DFT results

Formula & Space group & measured & Functional & Remark & Result \\
\hline
silicon(IV) chloride & I-43m, cubic & - & r²SCAN+D3(BJ) & - & harmonic average of the effective mass of holes over crystal directions 2.098 m_0; median optical excitation energy 11.09 eV \\
Hf2MnCdC & P4/mmm & - & PBEsol+SOC & - & DOS near EF (about ±0.4 eV) 0.581 states/eV per atom \\
C12H6Se6 & C2/c & volume = 16.01 Å³/atom (295 K, diffraction) & BEEF-vdW & - & average volume per atom 17 Å³ per atom \\
ZrSc4N & C2/c, monoclinic & - & MACE-MPA-0 (machine-learned potential) & without LO-TO splitting & top zone-centre optical mode 409 cm-1 \\